Simulation summary

Task: estimate the r²SCAN result for La3S4 (space group I4/mmm).
Answer: shear modulus of elasticity 32 GPa and Young's modulus E 82 GPa

Task: estimate the r²SCAN+U result for Sr₅Cu₂O₈ (space group #139).
Answer: shear modulus of elasticity 48 GPa and Young's modulus E 125 GPa

Task: estimate the r²SCAN+rVV10 result for Cd₂Sn₂Bi₃P (space group #5).
Answer: shear modulus of elasticity 16 GPa and Young's modulus E 43 GPa

Task: estimate the r²SCAN+rVV10 result for SrPd₂Sn₄ (space group #63).
Answer: shear modulus of elasticity 37 GPa and Young's modulus E 96 GPa

Experiment gives HfTaC2 (alloy, Fm-3m) a Young's modulus of 559.3 GPa.
Q: What does r²SCAN give for HfTaC₂ (space group #166)?
A: The shear modulus of elasticity is 220 GPa and the Young's modulus E is 528 GPa.

Task: estimate the r²SCAN+rVV10 result for Li₃Zn₂Sn₄ (space group #194).
Answer: shear modulus of elasticity 31 GPa and Young's modulus E 76 GPa

Task: estimate the r²SCAN+rVV10 result for CdInAsS (space group #160).
Answer: shear modulus of elasticity 23 GPa and Young's modulus E 61 GPa

Task: estimate the r²SCAN+rVV10 result for Ca₂TeCl₂ (space group #164).
Answer: shear modulus of elasticity 18 GPa and Young's modulus E 47 GPa

Q: What does r²SCAN+rVV10 give for Nb₂NiAl₃ (space group #166)?
A: The shear modulus of elasticity is 122 GPa and the Young's modulus E is 296 GPa.

Q: What does r²SCAN+U+rVV10 give for MgMnCl4 (space group R-3m)?
A: The shear modulus of elasticity is 13 GPa and the Young's modulus E is 34 GPa.

Task: estimate the r²SCAN+U result for ScV₂O₆ (space group #4).
Answer: shear modulus of elasticity 73 GPa and Young's modulus E 190 GPa

Q: What does r²SCAN give for Fe₆CoAl (space group #123)?
A: The shear modulus of elasticity is 91 GPa and the Young's modulus E is 232 GPa.

Task: estimate the PBEsol result for Sc3Zn2Al (space group Cmmm).
Answer: shear modulus of elasticity 44 GPa and Young's modulus E 111 GPa

Q: What does r²SCAN+rVV10 give for SrC₄H₄O₆·H₂O (space group #4)?
A: The shear modulus of elasticity is 18 GPa and the Young's modulus E is 45 GPa.

Task: estimate the r²SCAN+rVV10 result for tetragonal scheelite BiVO₄.
Answer: shear modulus of elasticity 50 GPa and Young's modulus E 135 GPa

Task: estimate the r²SCAN result for Y4Ni3Zn (space group Pmm2).
Answer: shear modulus of elasticity 22 GPa and Young's modulus E 60 GPa